Simulation summary

At the OFR2 level, Ti3Cu4 (I4/mmm, tetragonal) shows a DOS near EF (about ±0.2 eV) of 0.426 states/eV per atom, a spin polarization ratio near the Fermi energy of -4.45 % and a highest spin moment of any atom of 0.358 Bohr magnetons. Measurements on it find an ordered moment of 0.17 μB (single crystal, for Ti, 5 K, single-crystal neutron diffraction). According to SOGGA, Ti3MoSi4 (Pmmm, orthorhombic) (-1.5% (001) biaxial strain) has a DOS near EF (about ±0.2 eV) of 0.582 states/eV per atom, an E_strained − E_unstrained of 3.438 meV per atom and a direction-averaged in-plane stress σip (positive for tension) of -2.445 GPa. At the DFT (LDA) level, Zr2Ta3Cr (R-3m, rhombohedral) (constrained to the Zr2V3Cr lattice) shows a DOS near EF (about ±0.2 eV) of 1.246 states/eV per atom. At the DFT (LDA) level, Mn4GaTl (Cmmm) shows a DOS near EF (about ±0.2 eV) of 1.036 states/eV per atom.